Computed values

We ran LDA on rhombohedral GeHfN$_8$Si$_4$ (R3m, #160) and found that its formation energy is -1.15 eV/atom. When trigonal ordered W$_{0.5}$Mo$_{0.5}$N (P3m1, #156) is calculated with r2SCAN (remark: doubtful: it includes the strain energy of another functional's geometry), the formation energy is -0.38 eV/atom. We ran r2SCAN on tetragonal CoMnScTa (P4mm, #99) and found that its formation energy is -0.09 eV/atom. We ran r2SCAN on Hg5ZnSe3Te3 (Cm) and found that its formation energy is -0.27 eV/atom. When monoclinic Br$_2$ClCsGe (Cm, #8) is calculated with rSCAN (remark: doubtful: it includes the strain energy of another functional's geometry), the formation energy is -1.40 eV/atom. Experiment gives CuInS2 (I-42d) a formation enthalpy of -221.7 kJ/mol. When chalcopyrite copper indium sulfide is calculated with PBE, the formation energy is -0.49 eV/atom. When W2MoSi6 (C222) is calculated with PBE, the formation energy is -0.34 eV/atom. When monoclinic IrPtSi$_2$ (P2$_1$/m, #11) is calculated with PW91 (remark: doubtful: it includes the strain energy of another functional's geometry), the formation energy is -0.72 eV/atom. When RbKTiCl6 (F-43m) is calculated with LDA, the formation energy is -2.16 eV/atom. We ran r2SCAN on orthorhombic CsO$_6$SbW (Imma, #74) and found that its formation energy is -2.10 eV/atom. When trigonal BaO$_9$Sr$_2$Ti$_3$ (P-3m1, #164) is calculated with r2SCAN, the formation energy is -3.48 eV/atom. When hexagonal AlAs$_3$GaIn (P6$_3$mc, #186) is calculated with r²SCAN+SOC (remark: doubtful: it includes the strain energy of another functional's geometry), the formation energy is -0.46 eV/atom. We ran revPBE on triclinic AlGa$_{10}$P$_{12}$Sb (P1, #1) (remark: doubtful: it includes the strain energy of another functional's geometry) and found that its formation energy is -0.30 eV/atom. Measurements on BiSI (Pnma) find a formation enthalpy of -116.3 kJ/mol (powder, 298 K, decomposition pressure measurements). We ran LDA on demicheleite-(I) (BiSI) (Pnma) (remark: doubtful: it includes the strain energy of another functional's geometry) and found that its formation energy is -0.65 eV/atom. We ran SevenNet-l3i5+D3(BJ) (machine-learned potential) on a freestanding sheet of monoclinic ordered Hf$_{0.6}$Zr$_{0.4}$S$_2$ (C2/m, #12) (layer number N = 1) and found that its formation energy is -1.58 eV/atom. We ran PBE on PtCoO2 (R-3m) and found that its formation energy is -0.86 eV/atom. We ran MACE-MPA-0 (machine-learned potential) on orthorhombic AuPdTi$_2$ (Pmm2, #25) and found that its formation energy is -0.45 eV/atom. When a freestanding sheet of triclinic SSeSn (P1, #1) (layer number N = 1) is calculated with PET-OMAD-S+D3(BJ) (machine-learned potential), the formation energy is -0.34 eV/atom. When a 2D sheet of Ga4Te2SeS (Pm) (1 monolayer) is calculated with PET-OMAD-S+D3(BJ) (machine-learned potential), the formation energy is -0.32 eV/atom. When orthorhombic CaCu$_2$Zn$_3$ (Cmmm, #65) is calculated with LDA (remark: doubtful: it includes the strain energy of another functional's geometry), the formation energy is -0.22 eV/atom. When a freestanding sheet of hexagonal bismuth tellurochloride (BiTeCl) (P6$_3$mc, #186) (layer number N = 1) is calculated with SevenNet-l3i5+D3(BJ) (machine-learned potential), the formation energy is -0.56 eV/atom. We ran r2SCAN on monoclinic NbS$_6$Se$_2$W$_3$ (Pm, #6) (remark: doubtful: it includes the strain energy of another functional's geometry) and found that its formation energy is -0.77 eV/atom. We ran PBE on monoclinic ordered IrGe$_{0.5}$Si$_{0.5}$ (P2$_1$, #4) and found that its formation energy is -0.34 eV/atom. When a sheet of MgSn5O6 (Pm) (1 layer) is calculated with PBE+D3(BJ), the formation energy is -1.41 eV/atom.